Calculated properties

compound	space group	system	functional	remark	result	experimental value
C12H11Cl3CoN6	P-1, #2	under 2 GPa pressure	RS-DDH	-	largest spin moment on one atom 2.555 μB	-
UCaO4	R-3m	-	GGA-PBEsol	without LO-TO splitting	highest zone-center phonon 684 cm⁻¹	highest zone-centre phonon 696 cm⁻¹ (Raman spectroscopy)